According to PBEsol, a (11-20) slab of Si$_3$C$_2$Ge in P3m1 (8.1 Å film) has a mean distance to the closest neighbouring atom of 1.932 Å, a vertical distance between the film's topmost and bottommost nuclei of 8.054 Å and a closest atom–atom distance of 1.363 Å. At the PET-OMat-S (machine-learned potential) level, Cd$_6$SeS$_2$Te$_3$ in P31m shows a formation energy from the elements of -0.52 eV/atom. At the PBE level, the (001) surface of marcasite FeTe2 in Pnnm (9.7 Å film) (remark: doubtful) shows a surface formation energy of 0.96 J/m². At the PBE level, ScAlN$_2$ in R-3m shows a length of lattice vector a of 3.057 Å and a lattice parameter c of 14.82 Å. At the PW91 level, a 2D form of Sn$_2$Ge$_2$SSe$_3$ in Pm (2 layers) (remark: doubtful) shows an electron affinity χ of 3.34 eV. At the PBEsol level, In$_3$GaP$_4$ in P-43m shows a mean atomic volume of 24.0 Å³/atom. According to PET-MAD-S 1.6 (machine-learned potential), TaW$_2$MoN$_4$ in P3m1 has a shear modulus (VRH average) of 171.2 GPa, a Hill-averaged Young's modulus of 430.7 GPa, an elastic stiffness constant C$_{11}$ of 504.2 GPa, an elastic stiffness constant C$_{12}$ of 195.1 GPa, an elastic stiffness constant C$_{13}$ of 171.3 GPa and an elastic stiffness constant C$_{33}$ of 582.8 GPa. According to PBE, a (11-20) slab of EuGe2-type CaSi$_2$ (3.9 Å film) has a mean distance to the closest neighbouring atom of 2.644 Å, a vertical distance between the film's topmost and bottommost nuclei of 2.102 Å and a closest atom–atom distance of 2.313 Å. At the PBEsol level, a (110) slab of Nb$_2$CrFe in P4/mmm (6.5 Å film) shows a surface formation energy of 2.75 J/m². At the HSE06@PBE level, a (100)-oriented slab of RbGaF$_4$ (about 7 Å thick (on the ordered crystal's own axes)) shows a theoretical band gap of 7.80 eV. According to PBEsol, bismuth on the selenium site in K$_2$CdSe$_2$O$_6$ in R-3m (1 in 8) has a total spin magnetic moment of the cell of 1 μ_B and a largest local magnetic moment (spin contribution) of 0.142 μ_B. According to LDA, the (10-10) surface of WN in P63mc (5.0 Å film) has a surface formation energy of 1.57 J/m². According to r2SCAN+SOC, neutral antisite antimony on the indium sublattice (next to 1 P and 3 Sb) in In$_2$Ga$_4$PSb$_5$ in Pm (24-atom cell) has a mean density of states in a window of roughly ±0.4 eV centred on E$_F$ of 0.154 states/eV per atom. At the PET-OMat-S (machine-learned potential) level, BaPbSn2S4 in C2/m shows a formation energy from the elements of -0.85 eV/atom. At the PBEsol level, a (10-10)-oriented slab of MgO (about 12 Å thick, with Ni for the outermost Mg) shows a mean distance to the closest neighbouring atom of 1.946 Å, a vertical distance between the top and bottom atoms of 9.697 Å and a nearest-neighbor distance between a substituted site and the rest of the film of 1.845 Å. At the LDA level, HfSiO$_4$ in I4$_1$/amd shows a mean atomic volume of 10.5 Å³/atom. In the lab, it shows a volume of 10.73 Å³/atom (diffraction).